First-principles data

compound  space group  method  volume [Å³/atom]  observed
PaYRa₂O₆  R3̄, #148  r2SCAN meta-GGA  17  -
rock-salt holmium bismuthide  -  r2SCAN meta-GGA  31  volume 30.20 Å³/atom (diffraction)
FeYLiH₆  F4̄3m, #216  DFT (PBE)  8  -
IrRb₂Te₂  Immm, #71  r2SCAN meta-GGA  35  -
RhBiTe  P2₁3, #198  r2SCAN meta-GGA  24  -
CrMnI₅  C2/m, #12  r2SCAN+U  37  -
Sn₂InSm  P4/mmm, #123  DFT (PBEsol)  25  -
Rb₂SbCl₆  I4₁/amd, #141  HSEsol  30  Rb2SbCl6 (Fm-3m): volume 28.96 Å³/atom (293 K, diffraction)
AgMg₇  Im3̄m, #229  r2SCAN meta-GGA  21  -
Cu2CdO4  Fd-3m  r2SCAN meta-GGA  11  -
Ga₂Er  P6/mmm, #191  DFT (PBE)  21  volume 20.26 Å³/atom (diffraction)
LiCsCl₂  P4/mmm, #123  r2SCAN meta-GGA  36  -
Nb₅Se₄  I4/m, #87  r2SCAN meta-GGA  19  -
Mo₂MnO₇  R3̄, #148  r2SCAN+U  20  -
Rb2Au3  R-3m  r2SCAN meta-GGA  36  Rb2Au3 (Immm): volume 28.51 Å³/atom (diffraction)
LiB₁₂C₂  Pm, #6  r2SCAN meta-GGA  8  -